## ScInN2 [P4/mmm]
PET-MAD-S 1.6 (machine-learned potential) results
modulus of rigidity (Hill average): 125.4 GPa
Young's modulus E in the Hill approximation: 310.0 GPa
elastic modulus C11: 391.4 GPa
elastic modulus C12: 76.33 GPa
elastic modulus C13: 125.5 GPa
elastic modulus C33: 324.9 GPa

## C1 Ge1 Si1 Sn1 [Cm], under biaxial strain of +0.75% in the (001) plane
PBEsol results
volume per atom: 18.1 Å^3/atom

## CuIn5Te8 (copper indium telluride) [C2]
PET-OMat-S+D3(BJ) (machine-learned potential) results
ΔHf: -0.25 eV/atom

## β-silicon nitride, P63/m starting geometry
HSE06@PBE results
computed band-gap energy: 5.71 eV
expt.: Si3N4 (amorphous): band gap = 5.0 eV (approximate value)

## C7 Si6 Sn1 [R3m], under biaxial strain of +2% in the (11-20) plane
PBE results
volume per atom: 11.7 Å^3/atom

## fluorite-type cobalt disilicide
PBE results
mass per unit volume: 4.934 g/cc
⟨dNN⟩: 2.326 Å
unit-cell parameter a: 5.371 Å
mean distance d_avg of the 8 nearest atoms from the Co site: 2.326 Å
expt.: density = 4.9 g/cm³ (300 K), a = 5.36 Å (fluorite, 298 K)

## thallium monotelluride [I4/mcm], +2% biaxial (100) strain at constant perpendicular cell length
PBE results
⟨dNN⟩: 3.308 Å
d_min(Tl–first shell): 3.529 Å
longest Tl–X distance (X = first-shell neighbor): 3.849 Å

## Ge3 Ni3 Pt1 Si1 [Pm]
LDA results
remark: doubtful: it includes the strain energy of another functional's geometry
ΔHf: -0.46 eV/atom

## MnTi2O4 (manganese titanium oxide) [Imm2]
PBE results
remark: doubtful: it includes the strain energy of another functional's geometry
ΔHf: -2.45 eV/atom

## TaZn2 intermetallic [Cmmm], [001] axis strained uniaxially by -0.8%
PBEsol results
DOS near EF (about ±0.2 eV): 0.295 states/eV per atom
energy difference ΔE with respect to the unstrained lattice: 0.530 meV per atom
uniaxial stress (+ tensile, − compressive): -0.940 GPa

## Ge4 Si3 Sn3 [Cm]
MACE-MPA-0 (machine-learned potential) results
modulus of rigidity (Hill average): 25.37 GPa
Young's modulus E in the Hill approximation: 66.67 GPa
ν (Hill average): 0.314
empirically estimated Vickers hardness: 3.830 GPa
aggregate compressional wave velocity VP: 4.436 km/s
vt (polycrystal): 2.309 km/s

## Ge2 O8 Si1 Sn1 [Pmmm]
SevenNet-l3i5 (machine-learned potential) results
modulus of rigidity (Hill average): 118.4 GPa
Young's modulus E in the Hill approximation: 299.3 GPa

## Mo1 Nb1 S3 Se1 [P3m1], at 6 GPa
r2SCAN results
DOS near EF (about ±0.2 eV): 0.415 states/eV per atom

## Mn2 O11 Sb2 Ti2 [C2/m]
PBE+U results
magnetic moment: 0.35 μB/atom

## TlScS2 (thallium scandium sulfide) [P63/mmc]
SevenNet-0 (machine-learned potential) results
modulus of rigidity (Hill average): 17.21 GPa
Young's modulus E in the Hill approximation: 45.44 GPa
elastic modulus C11: 66.30 GPa
elastic modulus C12: 25.23 GPa
elastic modulus C13: 27.75 GPa
elastic modulus C33: 89.40 GPa

## Lu2Si2O7 [C2/m]
B3LYP results
computed band-gap energy: 6.74 eV
expt.: optical gap = 7.15 eV (10 K, exciton peak in synchrotron VUV luminescence excitation)

## Cl1 Li1 P1 Y1 [R3m], under biaxial strain of +1.5% in the (0001) plane
LDA results
hole effective mass (harmonic mean over directions): 2.063 m_e

## SnNiBr4 (tin nickel bromide), two-dimensional crystal, in the CoNiBr4 lattice
vdW-DF-cx results
magnetic moment: 0.32 μB/atom

## IGZO [R3m], under biaxial strain of -0.8% in the (0001) plane
PET-OMat-S+D3(BJ) (machine-learned potential) results
volume per atom: 11.9 Å^3/atom

## Ir3CuAl12 [Pmm2], at 5 GPa
r2SCAN results
longest Cu–X distance (X = first-shell neighbor): 2.834 Å
volume strain εV: -3.154 %

## ZrTaSi2 (zirconium tantalum silicide) [Pmc21]
PW91 results
DOS near EF (about ±0.4 eV): 0.446 states/eV per atom

## cesium hexafluorostannate [Fm-3m]
r²SCAN+D3(BJ) results
computed direct gap Eg,dir: 6.904 eV

## Pr2V3Cu9P7 [Pm]
PBE results
unit-cell parameter a: 9.541 Å
b: 3.801 Å
cell parameter along the c axis: 9.556 Å
β angle of the conventional unit cell: 119.8 degrees

## Zn3CdBr8, sheet, on the lattice of Zn3CoBr8
LDA results
E_vac − E_CBM: 3.84 eV